Calculated properties

Sc2Zn (space group I4/mmm, no. 139), with the lattice vectors of Hf2Zn by r2SCAN meta-GGA => D(E) averaged from about 0.2 eV below to about 0.2 eV above E_F 1.206 states/eV per atom, ⟨v_F⟩ 2.023 10⁵ m/s, isotropically averaged Drude plasma energy 2.794 eV, ħω_p,ab 2.555 eV, Drude plasma energy ħω_p along the c axis 3.218 eV, direction-averaged resistivity scaling figure of merit (ρ_0λ) 17.95 10⁻¹⁶ Ω m²
LaPt (space group Cmcm, no. 63) by GGA-PBEsol => D(E) averaged from about 0.2 eV below to about 0.2 eV above E_F 0.703 states/eV per atom, ⟨v_F⟩ 5.533 10⁵ m/s, isotropically averaged Drude plasma energy 5.344 eV, direction-averaged resistivity scaling figure of merit (ρ_0λ) 11.13 10⁻¹⁶ Ω m²
HfMnRu2 (space group P4/mmm), on the lattice of NbMnRu2 by optB86b-vdW => D(E) averaged from about 0.2 eV below to about 0.2 eV above E_F 0.530 states/eV per atom, ⟨v_F⟩ 4.355 10⁵ m/s, electron spin polarization in an energy window around E_F 51.31 %, maximum local spin moment 3.139 μB
LaCoSn5 (space group P4/mmm) by GGA-PBEsol => theoretical bandgap 0.00 eV
SrPbF6 (space group Fm-3m, no. 225) by r2SCAN meta-GGA => ε(0) 4.8
LiTlS (space group P3m1, no. 156), +3.38% shear, axes [0001] and [1-100] by HSE06 hybrid DFT => theoretical lowest direct band-gap energy E_dir 2.595 eV
Hf2Nb2Al3 (space group P6/mmm, no. 191), with the lattice vectors of Hf2Zr2Al3 by HSE06 hybrid DFT => D(E) averaged from about 0.2 eV below to about 0.2 eV above E_F 0.513 states/eV per atom
BaSrAg2P2 (space group P-3m1, no. 164) by HSE06 hybrid DFT => volume 24.8 Å3/atom
SiGe (space group P3m1, no. 156), (0001) in-plane biaxial strain of +1.5% by GGA-PBEsol => theoretical bandgap 0.31 eV; vs expt.: Si0.5Ge0.5 (alloy, amorphous): optical gap 1.43 eV (film, hydrogenated a-Si,Ge:H, about 50 at.% Ge, magnetron sputtered, Tauc plot)
AuZn2AlTe4 (space group I-42m, no. 121) by GGA-PBEsol => K_0 53 GPa
Ba3Ca2Bi2O2 (space group P-4m2, no. 115) by MACE-MPA-0 (machine-learned potential) => lowest zone-centre optic mode frequency (negative when imaginary) -172.5 cm^-1
CuAlS2 (space group Pm, no. 6), at a pressure of 0.5 GPa by HSE06+D3(BJ) (remark: without LO-TO splitting) => highest Γ-point phonon frequency 439 cm^-1; vs expt.: CuAlS2 (I-42d) at ambient pressure: highest zone-centre phonon 446 cm⁻¹ (single crystal, 300 K, Raman scattering)